At the DFT-PBEsol level, tetragonal TiFe2Zn (space group P4/mmm) (on the lattice of TiFe2Cd) (remark: doubtful) shows a calculated energy gap of 0.00 eV. According to DFT-HSE06, trigonal BaSr2Ti3O9 (space group P-3m1) (+2.4% uniaxial strain along [11-20], other dimensions held) has a calculated energy gap of 3.14 eV. At the DFT (LDA) level, rhombohedral CsTcI6 (space group R-3m) shows a lowest q = 0 optical phonon frequency ν_opt (minus sign if imaginary) of -31.39 cm^-1. At the r2SCAN+D3(BJ) level, monoclinic C6H4BBrO2 (space group C2/c) (-0.75% biaxial strain in the (001) plane) shows an electron effective mass m* of 1.55 m_0. According to SevenNet-l3i5 (machine-learned potential), T′-La2CuO4 has a heat of formation of -2.65 eV/atom. At the DFT-r2SCAN level, trigonal PbMg7S6Se2 (space group P3m1) (remark: doubtful) shows a hole effective mass mh* harmonically averaged over directions of 4.372 m_0. According to DFT-r2SCAN, BaCdPt (space group P4/nmm) has a volume of 27.4 A^3/atom. According to DFT-PBEsol, rhombohedral AgCu2Sb4 (space group R-3m) has a lowest q = 0 optical phonon frequency ν_opt (minus sign if imaginary) of 48.01 cm^-1. At the LAK level, Fe2NiSn (space group P4/mmm) shows a net magnetic moment μ of 1.44 μB/atom. According to DFT-r2SCAN, monoclinic Zn2LaAuTe4 (space group P2/m) (at 3 GPa) (remark: doubtful: the cell's symmetry or starting geometry may have kept it from a lower structure) has a volume of 26.2 A^3/atom. According to SOGGA, cubic ZrGe (space group F-43m) has a volume of 27.5 A^3/atom. According to DFT-r2SCAN, orthorhombic La4Ir3Cu (space group Pmm2) has an electronic DOS in a window of about ±0.2 eV centered on the Fermi energy of 0.565 states/eV per atom. According to r2SCAN+D3(BJ), monoclinic AgAuCl4 (space group C2/m) has a calculated direct gap Eg,dir of 0.986 eV. According to sX-LDA, orthorhombic CsMg3ZnPAs2 (space group Pmm2) has a calculated direct gap Eg,dir of 1.431 eV. According to r2SCAN+rVV10, trigonal SnGeO3 (space group P-31m) has an onset of the high-absorption region (α ≥ 10/μm) of 2.160 eV, a reflectance (589 nm) of 23.11 %, an index of refraction at 589 nm of 2.797, a k (589 nm) of 0.365, an index of refraction at 193 nm of 1.998 and a k (193 nm) of 0.883. At the DFT-r2SCAN level, Hf2Ti2IrCu (space group P4/mmm) shows a volume of 16.9 A^3/atom. At the DFT (LDA) level, orthorhombic Mn2Pt3Au3 (space group Pmmm) shows an electronic DOS in a window of about ±0.2 eV centered on the Fermi energy of 0.245 states/eV per atom, a spin polarization near the Fermi level of 64.65 % and a largest atomic spin magnetic moment of 3.837 Bohr magnetons. According to PET-OMat-S+D3(BJ) (machine-learned potential), C12H4Cl4S4 (space group P21/c) has a volume of 14.5 A^3/atom. Measurements on it find a volume of 14.94 Å³/atom (123 K, diffraction). At the DFT (LDA) level, orthorhombic AgCuHgSnSe4 (space group Ama2) shows a heat of formation of -0.12 eV/atom. At the PBEsol+DMFT level, cubic MnPtCoGe (space group F-43m) shows a calculated energy gap of 0.00 eV. At the DFT-PBEsol level, TiAgCo2 (space group P4/mmm) shows a net magnetic moment μ of 0.20 μB/atom. According to DFT (LDA), orthorhombic TiNi6Al (space group Pmm2) has a calculated energy gap of 0.00 eV. At the DFT-PBEsol level, hexagonal CrV3C2N2 (space group P-6m2) shows a volume of 8.6 A^3/atom. According to TPSS, monoclinic Sn4PbHgSe6 (space group C2/m) has a heat of formation of -0.43 eV/atom. According to DFT-r2SCAN, 1T-PdSe2 (started as C2/m) has an electronic DOS in a window of about ±0.2 eV centered on the Fermi energy of 0.382 states/eV per atom and an avg. Fermi velocity vF of 5.449 10⁵ m/s. According to MACE-MPA-0 (machine-learned potential), orthorhombic NaCa2Ga4 (space group Immm) (-2.25% biaxial strain in the (100) plane) (remark: doubtful: it relaxed to a cell whose proportions differ from the given one's by over 8%) has a strain energy Es of 4.211 meV/atom and a mean in-plane normal stress in the tension-positive convention of -1.101 GPa. At the DFT-HSE06 level, tetragonal InGaAlN3 (space group P-4m2) (Pmm2 order with 40% unlike pairs) (remark: doubtful: a label or description may not fit the structure that was computed) shows a calculated energy gap of 2.28 eV. At the DFT-PBEsol level, Cd3PbS3Se (space group P4/mmm) (on the lattice of Cd3HgS3Se) (remark: doubtful) shows a k (589 nm) of 1.204. At the DFT-HSE06 level, cubic NiRhAl2 (space group Fm-3m) shows a lowest q = 0 optical phonon frequency ν_opt (minus sign if imaginary) of 164.0 cm^-1. At the DFT-PBEsol level, tetragonal Ni3Sn2Sb (space group P4/mmm) (remark: doubtful) shows an index of refraction at 589 nm of 2.839. At the SevenNet-l3i5 (machine-learned potential) level, hexagonal HfNi6Zn (space group P-6m2) shows a heat of formation of -0.33 eV/atom. According to DFT-PBEsol, PdAl2F5 (space group P4/mmm) has an electronic DOS in a window of about ±0.2 eV centered on the Fermi energy of 0.107 states/eV per atom.